Simulation summary

Within GGA-PBE, orthorhombic tridymite (SiO2) (space group C2221) is found to have an atomic volume of 16 A^3/atom. Measurements on it find a volume of 15.08 Å³/atom (diffraction). Within rigid-ion Morse (force field), ZnSiO3 (space group Cm) is found to have an atomic volume of 10 A^3/atom. In the lab, ZnSiO3 (C2/c) shows a volume of 11.05 Å³/atom (diffraction). TaCu (space group Pm-3m) was studied in GGA-PBE, where its atomic volume equals 15 A^3/atom. SnZn3O4 (space group P3m1) was studied in MACE-MPA-0 (machine-learned potential) (remark: without LO-TO splitting), where its maximum zone-center phonon frequency (no LO-TO splitting) equals 543 cm⁻¹. Zr4Co4Sb3As (space group P-43m) was studied in RPBE (remark: doubtful), where its me* equals 1.97 m_e. Within DFT-LDA, Ba2LaSbO6 (space group R-3) ((0001) biaxial strain, ε∥ = +2%, ε⊥ = 0) is found to have a calculated minimum direct band gap of 3.932 eV. A two-dimensional (2D) nanosheet of Ge2SSe was studied in DFT-LDA, where its conduction band minimum below the vacuum level equals 3.5 eV. RbFePBr (space group Cc) was studied in revPBE (remark: doubtful), where its atomic volume equals 31 A^3/atom. Mg4SiGe (space group R-3m) (+0.8% biaxial strain in the (0001) plane) was studied in GLLB-SC, where its calculated energy band gap equals 0.5 eV. alpha-Ge3N4 was studied in GGA-PBEsol, where its ρ_calc equals 5.211 g/cm³, its average nearest-neighbor distance equals 1.836 Å, its lattice parameter along the a axis equals 8.230 Å, its c equals 5.952 Å and its ⟨dNN⟩ (Ge site, 4-fold coordination) equals 1.843 Å. In experiments on it, the density is 5.25 g/cm³ (α) and a = 8.196, c = 5.93 Å (α). Within GGA-PBE, PrHg2 (space group P6/mmm) (shear strain of +1.2% between the [1-100] and [0001] directions) (remark: not the ground state) is found to have a net magnetic moment μ of 0.9 μB per atom. Within HSE06@PBE, In2AlAs3 (space group Pm) (uniaxial [100] strain of +2.4%) is found to have a calculated energy band gap of 0.8 eV. Tm2Ni3B6 (space group Cmmm) was studied in GGA-PBE, where its formation energy from the elements equals -0.6 eV atom⁻¹. Within rVV10, WSe2 (space group Pnma) (fixed WTe2 cell) is found to have an average nearest-neighbor distance of 2.613 Å and a ⟨dNN⟩ (Se site, 3-fold coordination) of 2.661 Å. Within PET-OMAD-S (machine-learned potential), Ti3NbN4 (space group Cmmm) (remark: without LO-TO splitting) is found to have a maximum zone-center phonon frequency (no LO-TO splitting) of 619 cm⁻¹. LiCrS2 (space group P-3m1) was studied in GGA-PBEsol (remark: not the ground state), where its GH equals 44.17 GPa, its E_VRH equals 109.1 GPa, its elastic tensor component C11 equals 154.6 GPa, its elastic tensor component C12 equals 46.65 GPa, its elastic tensor component C13 equals 31.54 GPa and its elastic tensor component C33 equals 103.9 GPa. Within PET-OMat-S (machine-learned potential), TiWTe8 (space group P422) is found to have a min. optical phonon freq. at Γ (imag. as negative) of 64.36 cm⁻¹. ZrTiS3Se (space group P3m1) (shear strain of +1.8% between the [1-100] and [0001] directions) was studied in r²SCAN+D3(BJ), where its strain-induced change in total energy equals 0.274 meV atom⁻¹ and its shearing stress equals 0.237 GPa. BiCoS3 (space group P4mm) (uniaxial [001] strain of +1%) was studied in GGA-PBEsol (remark: doubtful), where its c equals 5.937 Å. WMoS4 (space group P-6m2) (uniaxial [11-20] strain of +1%) was studied in PBE0, where its calculated minimum direct band gap equals 2.817 eV. As measured, unstrained WMoS4 (alloy, P63/mmc) has a smallest direct gap of 1.92 eV (80 K, reflectance). LiBiSn2O6 (space group P4/mmm) was studied in GGA-PBE, where its incompressibility equals 147 GPa. Within SevenNet-0 (machine-learned potential), SrSnO2S (space group P4/mmm) is found to have a GH of 58.00 GPa, an E_VRH of 146.9 GPa, an elastic tensor component C11 of 218.6 GPa, an elastic tensor component C12 of 86.30 GPa, an elastic tensor component C13 of 38.92 GPa and an elastic tensor component C33 of 188.5 GPa. Si3GeO8 (space group Cmmm) was studied in GGA-PBE, where its ρ_calc equals 4.666 g/cm³, its average nearest-neighbor distance equals 1.791 Å, its lattice parameter along the a axis equals 6.046 Å, its unit-cell edge length b equals 6.098 Å, its c equals 5.500 Å and its ⟨dNN⟩ (Si site, 6-fold coordination) equals 1.805 Å. Within GGA-PBEsol, CdHg2Zn3O6 (space group Cm) (+1.5% biaxial strain in the (100) plane) is found to have a strain-induced change in total energy of 1.860 meV atom⁻¹ and a ⟨σ∥⟩ (tension positive) of 1.536 GPa. chalcopyrite CdSiAs2 (ε_biax = +3% in the (001) plane) was studied in PBE+D3(BJ) (remark: without LO-TO splitting), where its maximum zone-center phonon frequency (no LO-TO splitting) equals 381 cm⁻¹. Within GGA-PBEsol, Ni2Co5Pt3 (space group P3m1) is found to have an atomic volume of 12 A^3/atom. Fe7Rh4Ni3 (space group Pm) was studied in RPBE, where its DOS near EF (about ±0.4 eV) equals 1.096 states/eV per atom, its spin polarisation in the vicinity of the Fermi level equals -3.82 % and its highest spin moment of any atom equals 2.631 μB. Within GGA-PBE, a two-dimensional (2D) nanosheet of In3GaSe3S (in-plane εxx = εyy = +1.2%) is found to have an average nearest-neighbor distance of 2.575 Å, a geometric thickness (center to center of the outermost atoms) of 5.257 Å, a minimum distance from Ga to its nearest neighbors of 2.513 Å and a maximum first-shell Ga–neighbour separation r_max of 2.670 Å. NbBi (space group I41md) was studied in GGA-PBE, where its atomic volume equals 23 A^3/atom. Within SevenNet-0 (machine-learned potential), a two-dimensional (2D) nanosheet of HfSnSe4 (-1% uniaxial strain along the shortest lattice vector) is found to have a strain-induced change in total energy of 0.540 meV atom⁻¹ and a uniaxial stress as force per unit width (positive for tension) of -0.412 N/m. Within GGA-PBE, NaCuO (space group I4/mmm) (ε_biax = -3.6% in the (001) plane) (remark: doubtful) is found to have an out-of-plane strain normal to (001) of 2.095 %. Within PET-OMat-S (machine-learned potential), Ca3PVO7 (space group I4mm) is found to have a min. optical phonon freq. at Γ (imag. as negative) of -500.6 cm⁻¹.